Calculated properties

Calculations on Hg(SCN)2 (C2/m) with r2SCAN yield a calculated band gap of 2.63 eV.

Calculations on Rb₂TeS₂ (Imm2, No. 44) with at 0 K, r²SCAN+rVV10 yield a largest linear electro-optic coefficient at constant strain of 38.39 pm/V, a max. n³r^S of 568.6 pm/V and a n³r^S/ε in the optimum orientation (ε ∥ applied field) of 41.36 pm/V.

Calculations on Mg₂TiGeO₆ (R3, No. 146) (temperature: 300) with Boltzmann equation in PET-MAD, on a structure that the potential relaxed and DFT didn't yield a MLIP-BTE fraction of phonon thermal conductivity arising from intermode tunneling at 300 K of 5 %, a 4ph share of the total scattering rate of heat-carrying phonons at 300 K (phonon BTE with an ML potential) of 3 % and a phonon mean-free-path at a normalised accumulated thermal conductivity of 0.5 at 300 K (Peierls–Boltzmann equation, ML interatomic potential) of 32.8 nm.

With Boltzmann equation in PET-MAD, on a structure that the potential relaxed and DFT didn't, we obtain for LiCuO (I4/mmm, No. 139) (temperature: 300) a direction-averaged lattice thermal conductivity at 300 K from the phonon BTE with a machine-learning interatomic potential of 9.00 W/(m K), a phonon thermal conductivity in the direction of highest conductivity at 300 K from Boltzmann transport calculations with an ML potential of 9.96 W/(m K), a lattice thermal conductivity along the least conductive direction at 300 K (BTE, machine-learned potential) of 7.08 W/(m K), a lattice thermal conductivity anisotropy ratio κ_max/κ_min at 300 K (BTE, machine-learned potential) of 1.41, an average isotopically pure lattice thermal conductivity at 300 K (BTE, machine-learning potential) of 9.16 W/(m K) and an avg. phonon linewidth/frequency (300 K, BTE, ML potential) of 1.9 %.

With r²SCAN+D4, averaged at 300 K, we obtain for HgPtO2 (C2/m) a direction-averaged hole mass of 1.85 m_0.

When K2SrTa2O7 (I4/mmm) is measured, the volume is 14.42 Å³/atom (diffraction). With HSE06, we obtain for Ruddlesden–Popper K₂SrTa₂O₇ an atomic volume of 14.4 Å^3/atom.

With derived from a calculation of effective masses (r²SCAN on HSE06+D3's structure, without spin-orbit coupling), we obtain for wurtzite indium(III) phosphide an electron–hole directional contrast (r2SCAN) of 2.0.

With G₀W₀@r²SCAN (with r²SCAN's spin-orbit coupling added), we obtain for GaNbF6 (R-3) a calculated lowest direct energy gap at the G0W0 level including spin–orbit interaction of 6.74 eV and a lowest direct bandgap relative to the fundamental bandgap (one-shot GW with spin-orbit interaction) of 0.00 eV.

With PBEsol, we obtain for La₂Cu (P6₃/mmc, No. 194) a total magnetic moment per atom of 0.00 μB per atom.

Measurements on SiS2 (Ibam) find a density of 2020 kg/m³ (298 K). With r²SCAN+D3, we obtain for silicon disulfide (SiS₂) (I4/mcm, No. 140) a ρ of 1.95 g cm⁻³.

Calculations on LaInSb₂ (P4/nmm, No. 129) with r2SCAN yield a formation energy of -0.70 eV per atom.

Calculations on CaCoPt2Si2 (Cmmm) with PBEsol yield a superconducting coherence length in the clean limit of 7023 nm, a λ × mean-squared phonon energy of 189 meV², a defect-free London length λ_L of 40 nm and an Allen–Dynes logarithmic average frequency of 15.4 meV.

With r2SCAN, we obtain for LiMnCuGe₂ (P4/nmm, No. 129) a √⟨v_F²⟩ of 4.11 10⁵ m/s.

With HSE06, we obtain for CsHBr₄ (C2/m, No. 12) a calculated band gap of 3.41 eV.

With isotropic Eliashberg theory in PBEsol, we obtain for NaPdH₂ (P4/mmm, No. 123) a T_c (isotropic Migdal–Eliashberg) of 0.0 K.

Calculations on K₃TaO₄ (P-62m, No. 189) with r2SCAN yield a ρ of 4.14 g cm⁻³, an energy relative to the most stable decomposition products of 130 meV atom⁻¹ and a cohesive energy of the solid of 5.06 eV per atom.

With r2SCAN, we obtain for Ti₂SnAs (P-6m2, No. 187) a total magnetic moment per atom of 0.00 μB per atom.

Calculations on Cs3Ge3SbCl12 (R3m) with r²SCAN+rVV10 yield a lowest optical phonon frequency at Γ of 20 cm^-1, a frequency of the highest optical mode at the Γ point (LO–TO splitting included) of 310 cm^-1 and a mean infrared-active phonon frequency of 68 cm^-1.

With r2SCAN, we obtain for LiN (P6/m, No. 175) an atomic volume of 10.3 Å^3/atom.

With HSE06, we obtain for BeSiF₆ (Imm2, No. 44) a calculated min. direct gap of 9.60 eV.

With PET-MAD, anharmonic (SCPH), static frequency at 300 K, on a structure that the potential relaxed and DFT didn't, we obtain for CuScSe₂ (P2₁/m, No. 11) (temperature: 300) a static frequency of the lowest-lying zone-centre optic mode at 300 K by SCPH with a machine-learning interatomic potential of 55 cm^-1.

Calculations on RaSrAs₂ (P6₃/mmc, No. 194) with r²SCAN+rVV10 yield a ρ of 5.48 g cm⁻³, an energy relative to the most stable decomposition products of 7 meV atom⁻¹ and a cohesive energy of the solid of 3.65 eV per atom.

Calculations on Ca(OCN)₂ (C2/m, No. 12) with rev-vdW-DF2 yield a formation energy of -1.18 eV per atom.

Calculations on strontium iodate (Sr(IO₃)₂) (P-3, No. 147) with r²SCAN+rVV10 yield a total magnetic moment per atom of 0.00 μB per atom.